Simulation summary

## orthorhombic Cs1 Gd1 Te3 Zn1 in Cmcm
BLYP results
remark: in its own antiferromagnetic order
magnetization M: 0.00 μB/atom

## orthorhombic Ag2 O2 Pd1 in Immm, r2SCAN-optimized structure
G0W0 from r2SCAN results
theoretical Eg: 0.90 eV

## rock-salt AgBr in Fm-3m
BLYP results
total (electronic + ionic) dielectric constant: 26.1
experimental value: static permittivity 13.1 (rock-salt, at 1 MHz)

## rock-salt RbH in Fm-3m
revTPSS results
heat of formation: -0.22 eV per atom
experimental value: formation enthalpy -12 kcal/mol (rock-salt, 298 K)

## triclinic Nb2 S11 Tl4 in P-1
BEEF-vdW results
heat of formation: -0.60 eV per atom

## cubic RbBH4 in F-43m
optB86b-vdW results
lattice parameter along the a axis: 6.884 Å

## PbCl2-type BaBr2
revPBE results
volume per atom: 38.2 A^3/atom
experimental value: volume 33.90 Å³/atom (diffraction)

## β-BeI2
HSE06 hybrid DFT results
remark: it relaxed far from the starting structure
heat of formation: -0.69 eV per atom
experimental value: BeI2 (phase not stated): formation enthalpy -192.5 kJ/mol (298.15 K)

## orthorhombic Ba1 Er2 O5 Zn1 in Pnma
PBE+D3 results
lattice parameter along the a axis: 12.236 Å
lattice constant b: 5.671 Å
lattice parameter c: 7.017 Å
experimental value: a = 12.262, b = 5.681, c = 7.032 Å (diffraction, on the paper's own axes)

## full-Heusler Co2FeGa
HSE06+D3 results
μ_spin(Co): 1.52 μ_B
μ_spin(Fe): 3.18 μ_B

## cubic Cr2 Hg1 Se4 in Fd-3m
LAK results
magnetization M: 0.86 μB/atom
experimental value: net moment 0.857 μB/atom (give or take 0.1, at 2 K, by magnetometry, on a single crystal)

## ZnGa2O4 spinel
PBE+D3 results
heat of formation: -1.82 eV per atom

## monoclinic Ca1 Cu1 O7 P2 in P21/c
BLYP results
μ_spin(Cu): 0.64 μ_B

## cubic As2 Cd4 I3 in Pa-3
HSE06 hybrid DFT results
theoretical Eg (direct): 2.06 eV

## orthorhombic Rb1 Sb1 in P212121, at the r2SCAN+rVV10 geometry
HSE06 hybrid DFT results
theoretical Eg (direct): 1.13 eV
experimental value: band gap 0.88 eV

## chalcopyrite ZnSnP2 in I-42d
optB86b-vdW results
volume per atom: 22.8 A^3/atom